DFT results

GGA-PBE gives B2 NiAl [Pm-3m] (on the lattice of IrAl) a density of states within about 0.2 eV of the Fermi level of 0.477 states/eV per atom, a mean Fermi velocity of 6.503 10⁵ m/s, a shear modulus (Hill average) of 47.31 GPa, a Young's modulus (Hill average) of 120.2 GPa, an elastic constant C11 of 120.6 GPa and an elastic constant C12 of 70.79 GPa. In experiments on unstrained NiAl (Pm-3m), the C12 is 143.2 GPa (single crystal). In experiments on unstrained NiAl (B2, Pm-3m), the shear modulus is 71.5 GPa (298 K) and the C11 is 211.5 GPa. In experiments on unstrained NiAl (Pm-3m), the Young's modulus is 190 GPa.
PW91 predicts that sodium bismuth sulfide (NaBiS₂) [R3̄m] (+0.8% (0001) biaxial strain) has a mean electron mass of 0.25 electron masses.
GFN1-xTB (tight binding) gives SiGe [R-3m] (remark: without LO-TO splitting) a top optical phonon of 436 cm⁻¹. Measurements on Si0.5Ge0.5 (diamond-type random alloy, Fd-3m) find a highest zone-centre phonon of 490 cm⁻¹ (film, 300 K, Raman scattering).
MACE-MPA-0 (machine-learned potential) predicts that copper chromium sulfide (CuCrS₂) [R3m] (-2% (0001) biaxial strain) has an energy relative to the unstrained cell of 6.624 meV/atom and a mean in-plane stress, positive in tension of -3.218 GPa.
r²SCAN predicts that nickel silicide (Ni₃Si) [Pm3̄m] (pressurized to 2.5 GPa) has a volume of 10 Å³ per atom.
LDA gives TaNb2P3 [Immm] a density of states within about 0.2 eV of the Fermi level of 0.676 states/eV per atom.
RPBE predicts that luzonite Al₀.₂₅Ga₀.₇₅As [P4̄3m] has a bulk modulus of 58 GPa.
r²SCAN predicts that ScSbSe₃ [R3m] (remark: doubtful: it includes the strain energy of another functional's geometry) has an energy of formation of -0.5 eV per atom.
MACE-MPA-0 (machine-learned potential) gives Ca2Ni6P5 [I4/mmm] (+3% uniaxial strain along [001]) a volume of 14 Å³ per atom.
PET-MAD-S 1.6 (machine-learned potential) predicts that beryllium tin arsenide (BeSnAs₂) [R3m] has a lowest optical phonon at the zone centre (negative if imaginary) of 61.68 cm⁻¹.
GGA-PBE gives Tl₂CdGeTe₄ [I4̄2m] (+2% axial strain along [001] at fixed cross-section) a theoretical band gap of 0.4 eV.
PET-OMat-S (machine-learned potential) gives calcium phosphide (Ca₃P₂) [P3̄m1] (+1% [112̄0] uniaxial strain) (remark: doubtful: it relaxed to a cell whose proportions differ from the given one's by over 8%) a volume of 27 Å³ per atom.
r²SCAN predicts that CuInSiO₄ [I2₁2₁2₁] has a lattice constant a of 6.555 Å, a lattice constant b of 6.777 Å, a lattice constant c of 7.724 Å, a density of 5.234 g/cm³, a mean distance to the nearest neighbour of 1.762 Å and a shortest distance from Si to its first shell of neighbours of 1.638 Å.
PET-OMAD-S (machine-learned potential) predicts that ordered Na₀.₅Li₀.₅TaO₃ [R3] (-4.5% [112̄0] uniaxial strain) has an energy relative to the unstrained cell of 14.11 meV/atom and a uniaxial stress, positive in tension of -8.736 GPa.
r²SCAN gives ordered CdSe₀.₅S₀.₅ [Pmn2₁] (remark: doubtful) a hole mass (harmonic mean over directions) of 0.302 m_e.
GGA-PBE gives MgHg3S3Se [Pm] (-1% biaxial strain in the (001) plane) a longest distance from Hg to its first shell of neighbours of 2.671 Å and a strain normal to the (001) plane of 1.087 %.